{"compound": "L12 Ag3In", "system": "-1.2% [110] uniaxial strain", "method": "GGA-PBEsol", "cell volume per atom [Å³ per atom]": 17.6, "measured": "unstrained Ag3In (Pm-3m): volume = 17.79 Å³/atom (diffraction)"}
{"compound": "C12H6Se6", "space_group": "C2/c, #15", "method": "PBEsol+D3(BJ)", "electron band mass [m_e]": 2.38}
{"compound": "As1 U1", "space_group": "Fm-3m, #225", "method": "r²SCAN+SOC", "DOS near EF (about ±0.2 eV) [states/eV per atom]": 1.701, "largest single-site spin moment (m_max) [μB]": 2.141, "largest orbital moment magnitude on any atom [μB]": 1.606, "measured": "ordered moment = 2.2 μB (for U)"}
{"compound": "Y3PtCd2", "space_group": "P-3m1", "method": "SevenNet-0 (machine-learned potential)", "cell volume per atom [Å³ per atom]": 24.5}
{"compound": "Ba2OHI", "space_group": "P-1", "system": "P-1 order with 57% unlike pairs", "method": "r²SCAN", "E_f [eV atom⁻¹]": -2.07}
{"compound": "BaTa2S6", "space_group": "C2/m", "system": "+2% biaxial strain in the (100) plane", "method": "r²SCAN", "theoretical direct band gap [eV]": 1.579}
{"compound": "TiMoCN", "space_group": "P4/mmm", "system": "on the lattice of TiZrCN", "method": "r²SCAN", "DOS near EF (about ±0.2 eV) [states/eV per atom]": 0.616, "avg. Fermi velocity vF [10⁵ m/s]": 5.272}
{"compound": "Au1 Cs3 Ge4", "space_group": "Pmmn, #59", "method": "r²SCAN", "E_f [eV atom⁻¹]": -0.35}
{"compound": "Ru1 Sc1 Zn5", "space_group": "P4/mmm, #123", "system": "+1.2% biaxial strain parallel to (001)", "method": "r²SCAN", "cell volume per atom [Å³ per atom]": 16.7}
{"compound": "S4 Sn1 W1", "space_group": "Pmmn, #59", "method": "r²SCAN+D3(BJ)", "E_f [eV atom⁻¹]": -0.43}
{"compound": "F4 O2 Rb2 Te1", "space_group": "I4/m, #87", "method": "HSE", "remark": "doubtful: two programs disagree under PBEsol", "a-axis lattice constant [Å]": 6.005, "lattice parameter c [Å]": 10.01, "minimum distance from Te to its nearest neighbors [Å]": 1.801, "longest Te bond length in the first coordination shell [Å]": 1.935}
{"compound": "Fe1 In1 Nb1 Ru1", "space_group": "F-43m, #216", "system": "+1.5% biaxial strain parallel to (001)", "method": "HSE", "theoretical direct band gap [eV]": 1.282, "strain-induced change in total energy [meV per atom]": 7.956, "avg. in-plane stress (+ = tension) [GPa]": 5.589}
{"compound": "KGaPbS4", "space_group": "I-4", "method": "r²SCAN", "cell volume per atom [Å³ per atom]": 29.7}
{"compound": "F6 N1 S2 Sb1", "space_group": "C2/m, #12", "system": "at p = 2 GPa", "method": "B3LYP", "theoretical Eg [eV]": 3.85}
{"compound": "RuAl2", "space_group": "Fddd", "system": "+2.4% uniaxial strain along [010]", "method": "AM05", "cell volume per atom [Å³ per atom]": 13.9}
{"compound": "B3 Re1 U1", "space_group": "P6_3/mmc, #194", "system": "+2.4% [11-20] uniaxial strain", "method": "GGA-PBEsol", "DOS near EF (about ±0.2 eV) [states/eV per atom]": 0.732, "strain-induced change in total energy [meV per atom]": 10.43, "σ (uniaxial, tension positive) [GPa]": 12.10}
{"compound": "Ca1 O8 P2 Ti1", "space_group": "C2/m, #12", "system": "+3.6% biaxial strain in (100), no Poisson relaxation", "method": "r²SCAN", "strong optical absorption onset E_onset at 10 μm⁻¹ [eV]": 3.330, "reflectivity at 589 nm [%]": 10.79, "refractive index at a wavelength of 589 nm": 1.978, "imaginary part of the refractive index at 589 nm": 0.000, "refractive index at a wavelength of 193 nm": 1.742, "imaginary part of the refractive index at 193 nm": 0.373}
{"compound": "S1 Se7 Sn2 V2", "space_group": "P3m1, #156", "system": "in the unit cell of Ti2V2SSe7", "method": "PBEsol+DMFT", "largest lasting magnetic moment of any d shell in the paramagnetic regime [μB]": 0.616, "largest equal-time local magnetic moment of any d shell [μB]": 1.901, "ratio of the quasiparticle effective mass to the band mass": 1.406}
{"compound": "Fe1 Ru3 Si5 W1", "space_group": "P4mm, #99", "method": "HSE", "E_f [eV atom⁻¹]": -0.40}
{"compound": "ZrCo4Al5", "space_group": "P4/mmm", "method": "GGA-PBEsol", "cell volume per atom [Å³ per atom]": 12.7}
{"compound": "Cu1 P1 S3", "space_group": "P4_2/mnm, #136", "system": "at p = 3 GPa", "method": "HSE", "theoretical direct band gap [eV]": 2.452, "mh* (harmonic average over directions) [m_e]": 1.244, "measured": "Cu1 P1 S3 (P42/mnm) at ambient pressure: band gap = 2.2 eV (298 K, UV-vis diffuse reflectance)"}
{"compound": "Nb1 W8", "space_group": "I4/mmm, #139", "system": "-1.5% biaxial strain parallel to (001)", "method": "MACE-MPA-0 (machine-learned potential)", "cell volume per atom [Å³ per atom]": 16.0}
{"compound": "Hf1 Ni2 Si6 Ti1 Zr2", "space_group": "Cm, #8", "method": "HSE", "remark": "doubtful: it includes the strain energy of another functional's geometry", "E_f [eV atom⁻¹]": -0.47}
{"compound": "Ir4Ni3Ag", "space_group": "P-4m2", "method": "MACE-MPA-0 (machine-learned potential)", "E_f [eV atom⁻¹]": 0.15}